We ran r²SCAN on MgYLaO4 (space group #129) and found that its volume is 13.1 Å³/atom.

We ran r2SCAN+U+rVV10 on Mn2NaRbO4 (space group #59) and found that its volume is 12.4 Å³/atom.

We ran r²SCAN on BiPd3 (space group #194) and found that its volume is 17.3 Å³/atom.

When Sn2OI2 (space group #72) is calculated with r2SCAN+rVV10, the volume is 32.2 Å³/atom.

We ran r²SCAN on SnMn2Li3P (space group #99) and found that its volume is 16.9 Å³/atom.

When CuNi2O3 (space group C2/c) is calculated with r2SCAN+U, the volume is 9.3 Å³/atom.

When AlHgBa2Si2 (space group #187) is calculated with r²SCAN, the volume is 28.7 Å³/atom.

In experiments on Sm2O3 (C2/m), the volume is 14.97 Å³/atom (diffraction). We ran r²SCAN on Sm2O3 (space group #148) and found that its volume is 16.9 Å³/atom.

When RbNaMoO4 (space group P3) is calculated with r²SCAN, the volume is 17.3 Å³/atom.

We ran r²SCAN on PdCs2Br4Cl2 (space group #139) and found that its volume is 33.4 Å³/atom.

We ran r²SCAN on IrCa2N2 (space group #139) and found that its volume is 16.1 Å³/atom.

Measurements on BeI2 (Ibam) find a volume of 34.29 Å³/atom (diffraction). We ran r2SCAN+rVV10 on SiS2-type BeI2 and found that its volume is 34.0 Å³/atom.

In the lab, CoF2 (P42/mnm) shows a volume of 11.68 Å³/atom (293 K, diffraction). We ran r2SCAN+U on CoF2 (space group #225) and found that its volume is 10.3 Å³/atom.

We ran r²SCAN on PbAuBa (space group #187) and found that its volume is 31.4 Å³/atom.

When Cs4Pb4Sn5 (space group I4mm) is calculated with GGA-PBE, the volume is 48.4 Å³/atom.

We ran r2SCAN+U+rVV10 on KMnCl3 (space group I4/mcm) and found that its volume is 24.5 Å³/atom.

When GdCu4Al8 (space group I4/mmm) is calculated with r²SCAN, the volume is 15.0 Å³/atom.

When AgLiS (space group #70) is calculated with r2SCAN+rVV10, the volume is 17.3 Å³/atom.

We ran r2SCAN+U on MnMgP2O6 (space group #149) and found that its volume is 11.8 Å³/atom.

We ran r2SCAN+rVV10 on MgK2P2 (space group #113) and found that its volume is 24.8 Å³/atom.

Experimentally, As2O3 (P21/c) has a volume of 15.41 Å³/atom (diffraction). We ran r2SCAN+rVV10 on As2O3 (space group #43) and found that its volume is 15.9 Å³/atom.

As measured, VCsP2S7 (C2) has a volume of 24.78 Å³/atom (293 K, diffraction). When VCsP2S7 (space group #5) is calculated with r²SCAN, the volume is 26.1 Å³/atom.

Experiment gives CuKCl3 (P21/c) a volume of 24.06 Å³/atom (diffraction). We ran r²SCAN on CuKCl3 (space group #62) and found that its volume is 23.5 Å³/atom.

When SrCuF6 (space group R-3m) is calculated with r²SCAN, the volume is 12.2 Å³/atom.